β-TeO₃ by PBE -> frequency of the lowest Γ-point optical mode (negative values denote imaginary frequencies) 193.8 1/cm
W2N (space group I41/amd) by SevenNet-l3i5 (machine-learned potential) -> E_form -0.1 eV atom⁻¹ [experiment: W2N (Fm-3m): formation enthalpy = -17 kcal/mol (298 K)]
HfSi (space group Cmmm, No. 65) by r2SCAN -> volume 18 A^3/atom [experiment: HfSi (Pnma): volume = 16.97 Å³/atom (diffraction)]
Ga₂AlAsSb₂ (space group P3m1, No. 156) by r2SCAN -> frequency of the lowest Γ-point optical mode (negative values denote imaginary frequencies) 44.74 1/cm
Al2SeS, sheet by PET-MAD-S 1.6 (machine-learned potential) (remark: without LO-TO splitting) -> highest optical phonon frequency at Γ 457 1/cm
MgHfHg₆ (space group P6̄m2, No. 187), -0.75% axial strain in the [0001] direction by r2SCAN -> ⟨ε_⊥⟩ 0.322 %
Ti₂ZrMoSi₄ (space group C2/m, No. 12) by MACE-MPA-0 (machine-learned potential) -> bulk modulus B_0 140 GPa
InLuO₃ (space group R32, No. 155) by MACE-MPA-0+D3(BJ) (machine-learned potential) -> frequency of the lowest Γ-point optical mode (negative values denote imaginary frequencies) 115.6 1/cm
DyYN₂ (space group P4/mmm, No. 123) by MACE-MPA-0 (machine-learned potential) (remark: without LO-TO splitting) -> highest optical phonon frequency at Γ 428 1/cm
cubic CaTiO3 (space group Pm-3m) by PBEsol -> G_H 110.8 GPa, Young's modulus (Voigt–Reuss–Hill average) 278.1 GPa, c11 366.3 GPa, c12 100.8 GPa, c44 98.21 GPa [experiment: CaTiO3 (perovskite, Pnma): shear modulus = 104 GPa]
t-ZrO₂, uniaxial [110] strain of +3%, laterally clamped by rigid-ion Morse (force field) (remark: doubtful) -> strain energy E_s 19.76 meV atom⁻¹, tension-positive uniaxial stress 18.72 GPa
TiTa (space group Cmmm, No. 65), -2.4% axial strain in the [100] direction by EAM (force field) -> strain energy E_s 2.078 meV atom⁻¹, tension-positive uniaxial stress -1.514 GPa
Si₄CSn₃ (space group Pm, No. 6), +3% axial strain in the [010] direction by PBEsol -> density of states within about 0.2 eV of the Fermi energy 0.239 states/eV per atom, strain energy E_s 3.019 meV atom⁻¹, tension-positive uniaxial stress 0.772 GPa
Sn (space group Fm3̄m, No. 225) by r2SCAN -> volume 27 A^3/atom [experiment: Sn (I41/amd): volume = 27.06 Å³/atom (298 K, diffraction)]
TlSe-type InGaSe₂, biaxially strained by -0.75% in the (110) plane by PBEsol -> strain energy E_s 0.716 meV atom⁻¹, mean in-plane stress (negative in compression) -0.563 GPa
CdCl2-type NiCl₂ by LDA -> G_H 18.43 GPa, Young's modulus (Voigt–Reuss–Hill average) 47.92 GPa, c11 115.9 GPa, c12 38.72 GPa, c13 17.58 GPa, c33 39.19 GPa
PbZnSe₂ (space group R3m, No. 160) by HSE06@PBE -> computed lowest direct bandgap 1.893 eV
NaBaNbBiO₆ (space group F4̄3m, No. 216) by r2SCAN -> lattice parameter along the a axis 8.370 Å, mass density 6.322 g/cc, average nearest-neighbor distance 2.199 Å
Pb₂ZrTiO₆ (space group Fm3̄m, No. 225) by LDA -> computed bandgap energy 2.3 eV
TaSi2CGe2 (space group P3m1) by PBEsol -> density of states within about 0.4 eV of the Fermi energy 0.383 states/eV per atom
CoFe (space group Cmmm, No. 65) by vdW-DF -> density of states within about 0.2 eV of the Fermi energy 0.858 states/eV per atom, Fermi-surface average of v_F 3.586 10⁵ m/s, spin polarisation of the electronic states near the Fermi level -66.44 %, max. atomic spin moment m_s 2.566 μ_B [experiment: Fe0.5Co0.5 (B2, Pm-3m): ordered moment = 3 μB (for Fe, ordered alloy, approximate value, polarised neutron diffraction)]
PbHCl (space group P6₃/mmc, No. 194) by PBE (remark: doubtful) -> density of states within about 0.2 eV of the Fermi energy 0.085 states/eV per atom
Zr₃GeO₈ (space group Immm, No. 71) by PBEsol -> computed bandgap energy 2.0 eV
Pb₂HfRuO₆ (space group C2/m, No. 12) by PBE -> E_form -1.8 eV atom⁻¹